Computed values

lanthanum yttrium aluminum oxide (LaY3Al4O12) (space group Im-3m, No. 229) | PBE | volumetric mass density 5.609 g/cm3 | mean NN distance 2.021 Å | lattice parameter a 7.476 Å | average distance from La to its 12 nearest neighbors 2.668 Å | average distance from Y to its 12 nearest neighbors 2.635 Å
In6As2Sb3P (space group Cm, No. 8) | PBE | volumetric mass density 6.385 g/cm3 | mean NN distance 2.782 Å | lattice parameter a 6.104 Å | unit cell dimension b 5.862 Å | unit-cell edge length c 17.95 Å | ∠(a, c) of the conventional cell 90.77 °
Zr3GeSi2N8 (space group Pm, No. 6) | PBE | volumetric mass density 4.295 g/cm3 | mean NN distance 1.862 Å | lattice parameter a 8.302 Å | unit cell dimension b 3.215 Å | unit-cell edge length c 8.310 Å | ∠(a, c) of the conventional cell 116.3 °
HfGeSiN4 (space group P21/m, No. 11) | PBE | volumetric mass density 5.996 g/cm3 | mean NN distance 1.824 Å | lattice parameter a 8.074 Å | unit cell dimension b 3.138 Å | unit-cell edge length c 8.156 Å | ∠(a, c) of the conventional cell 116.0 °
intermetallic Co4Ni2PtCu5 (space group Pmm2, No. 25) | PBE | volumetric mass density 10.11 g/cm3 | mean NN distance 2.503 Å | lattice parameter a 2.557 Å | unit cell dimension b 4.190 Å | unit-cell edge length c 13.28 Å | average distance from Ni to its 12 nearest neighbors 2.560 Å
Al2In2GaP3As2 (space group Pm, No. 6) | PBEsol | volumetric mass density 4.260 g/cm3 | mean NN distance 2.433 Å | lattice parameter a 6.974 Å | unit cell dimension b 4.043 Å | unit-cell edge length c 16.64 Å | ∠(a, c) of the conventional cell 97.90 °
CsAsO2 (cesium metaarsenite) (space group Pbcm, No. 57) | r²SCAN | volumetric mass density 4.397 g/cm3 | mean NN distance 2.055 Å | lattice parameter a 7.776 Å | unit cell dimension b 8.310 Å | unit-cell edge length c 5.607 Å | average distance from Cs to its 8 nearest neighbors 3.218 Å
SbSI (antimony sulfoiodide) (space group Pnma, No. 62) | PBE+D3(BJ) | volumetric mass density 5.397 g/cm3 | mean NN distance 2.709 Å | lattice parameter a 8.425 Å | unit cell dimension b 4.057 Å | unit-cell edge length c 10.11 Å | average distance from S to its 3 nearest neighbors 2.624 Å [observed: density = 5.33 g/cm³ (308 K, X-ray), a = 8.52, b = 4.1, c = 10.13 Å (diffraction, on the paper's own axes)]
magnesium cadmium cobalt oxide (MgCdCo4O8) (space group F-43m, No. 216) | PBE | volumetric mass density 5.789 g/cm3 | mean NN distance 1.950 Å | lattice parameter a 8.312 Å | average distance from Cd to its 4 nearest neighbors 2.105 Å | average distance from Mg to its 4 nearest neighbors 2.017 Å
intermetallic SrCa2La (space group P4/mmm, No. 123) | PBEsol | volumetric mass density 3.114 g/cm3 | mean NN distance 3.759 Å | average distance from Sr to its 8 nearest neighbors 3.759 Å | average distance from La to its 8 nearest neighbors 3.759 Å
Ca3Au3PSb2 (space group P-6, No. 174) | PBEsol | volumetric mass density 8.296 g/cm3 | mean NN distance 2.771 Å | lattice parameter a 7.289 Å | unit-cell edge length c 4.288 Å | average distance from Au to its 4 nearest neighbors 2.804 Å
scandium indium gallium oxide (ScIn6GaO12) (space group R3, No. 146) | PBEsol | volumetric mass density 6.755 g/cm3 | mean NN distance 2.077 Å | lattice parameter a 5.429 Å | unit-cell edge length c 28.77 Å | average distance from Ga to its 6 nearest neighbors 2.042 Å | average distance from Sc to its 6 nearest neighbors 2.121 Å
ScIn3N4 (space group Pm-3m) | PBE | volumetric mass density 7.273 g/cm3 | mean NN distance 2.334 Å | lattice parameter a 4.668 Å | average distance from Sc to its 6 nearest neighbors 2.334 Å | average distance from In to its 6 nearest neighbors 2.334 Å
CdZn3O4 (space group Pm) | r²SCAN | volumetric mass density 5.989 g/cm3 | mean NN distance 1.994 Å | lattice parameter a 5.768 Å | unit cell dimension b 3.316 Å | unit-cell edge length c 10.80 Å | ∠(a, c) of the conventional cell 90.36 °
zinc cadmium scandium oxide (ZnCdSc4O8) (space group R3m, No. 160) | PBEsol | volumetric mass density 4.579 g/cm3 | mean NN distance 2.021 Å | lattice parameter a 6.296 Å | unit-cell edge length c 15.39 Å | average distance from Cd to its 4 nearest neighbors 2.304 Å | average distance from Zn to its 4 nearest neighbors 2.025 Å
CdIn2S4 (space group I-4) | r²SCAN | volumetric mass density 4.263 g/cm3 | mean NN distance 2.489 Å | lattice parameter a 5.728 Å | unit-cell edge length c 11.17 Å | average distance from S to its 3 nearest neighbors 2.503 Å [observed: CdIn2S4 (cadmoindite, Fd-3m): density = 4.85 g/cm³]